Crystal	Space group	Case	Functional	Remark	IP [eV]	measured
(0001) BiGaTeO₆ surface	P312	-	r²SCAN+rVV10	-	5.53	-
(001) SrB₂O₄ surface	Pbcn	-	r²SCAN	-	6.18	-
(0001) K₂Hf(BO₃)₂ surface	R-3m	-	r²SCAN	-	3.86	-
Al2BiAs	I-42d	(110) surface	r²SCAN+rVV10	-	5.01	-
(010) Ag₂CdSiTe₄ surface	Pc	-	r²SCAN	-	5.39	-
(100) Cu₂HgSnTe₂S₂ surface	C2	-	r²SCAN+rVV10	-	4.89	-
(100) half-Heusler YPdSb surface	-	-	r²SCAN	-	3.56	-
(100) LiTlHPO₃ surface	C2	-	r²SCAN+rVV10	-	5.81	-
(001) Cs₂FeO₄ surface	Pnma	-	r²SCAN	-	4.35	-
(010) CuCrTeO₆ surface	Pc	-	r²SCAN+U	-	6.90	-
ZnIn2GeN4	Pmn21	(110) surface	r²SCAN+rVV10	-	5.43	-
Ga2SiTe	I-42d	(110) surface	r²SCAN+rVV10	-	4.97	-
(010) black P surface	-	-	r²SCAN+rVV10	-	4.66	-
(121) olivine-type CaYGaO₄ surface	-	-	r²SCAN	-	5.89	-
paraguanajuatite (Bi₂Se₃)	-	(0001) face	r²SCAN+D4	-	5.91	-
(101) LiCa₂FeN₂ surface	P4₂/mnm	-	r²SCAN	-	2.65	-
(001) LiPbInO₄ surface	P4₃22	-	r²SCAN+rVV10	-	6.46	-
(0001) 2H β-GaSe surface	-	-	r²SCAN+rVV10	-	5.73	GaSe (P-6m2): ionisation energy 5.4 eV (ultraviolet photoemission in ultrahigh vacuum)
Cs2CO3	P21/c	(100) surface	r²SCAN+rVV10	-	3.86	-
(100) Ag₂MgSiO₄ surface	I-4	-	r²SCAN	-	6.16	-
(110) Sr₄PbAs₄ surface	P-43n	-	r²SCAN+rVV10	-	3.31	-
YMoO3	Pnma	(121) surface	r²SCAN+U+rVV10	-	4.40	-
Cu2CdSiSe2S2	C2	(100) surface	r²SCAN+rVV10	-	5.07	-
(102) SrZnAsF surface	P4/nmm	-	r²SCAN	-	3.56	-
low cristobalite (SiO₂)	-	(101) face	r²SCAN	-	8.11	SiO2 (amorphous): ionisation energy 9.4 eV
(010) CaMgGeO₄ surface	Pnma	-	r²SCAN	-	4.06	-
(11-20) Sr₇ZnAl₁₂O₂₄Se₂ surface	R3m	-	r²SCAN	-	4.32	-
(102) Mg₂HgZnSe₄ surface	I-42m	-	r²SCAN	-	6.15	-
(10-11) BaMg₂(PO₄)₂ surface	P-3	-	r²SCAN	-	6.56	-
(110) Nd₃Fe₅O₁₂ surface	Ia-3d	-	r²SCAN+U	4f levels left out	5.13	-
Al2TeSe4	I4/m	(100) surface	r²SCAN+rVV10	-	6.09	-
(010) wurtzite-stannite Cu₂CdSiSe₄ surface	-	-	r²SCAN+rVV10	-	5.10	-